DFT results

Crystal  Symmetry  System  experiment  Theory  Remark  ω_max(Γ) [1/cm]
ZrBaN2  P4/nmm  at 16 GPa  -  DFT (r2SCAN)  without LO-TO splitting  781
germania (GeO2)  Ama2  -  GeO2 (rutile-type, P42/mnm): highest zone-centre phonon = 873 cm⁻¹ (300 K, micro-Raman spectroscopy)  PET-OMAD-S (machine-learned potential)  without LO-TO splitting  914